Computed values

CAM-B3LYP predicts that Ga2AlN3 [Cc] has a calculated largest gap near EF of 7.116 eV and a calculated E_LUMO − E_HOMO of 7.116 eV. Measurements on Ga2AlN3 (alloy, P63mc) find a band gap of 4.09 eV (film, photoluminescence peak).
PBEsol+U+D3(BJ)-ATM predicts that a neutral barium-on-uranium antisite defect in Ba2CaUO6 [P21/c] (simulation box of 40 atoms) has a calculated largest gap near EF of 2.571 eV and a calculated E_LUMO − E_HOMO of 0.000 eV.
HISS predicts that GeS2 [I-42d] has a calculated largest gap near EF of 4.301 eV and a calculated E_LUMO − E_HOMO of 4.301 eV. When GeS2 (amorphous) is measured, the optical gap is 3.15 eV.
r2SCAN+D3(BJ)+SOC gives SnSSe [F-43m] a calculated largest gap near EF of 0.911 eV and a calculated E_LUMO − E_HOMO of 0.911 eV. Experimentally, SnSSe (alloy, P-3m1) has a band gap of 1.59 eV (nanostructure, diffuse reflectance).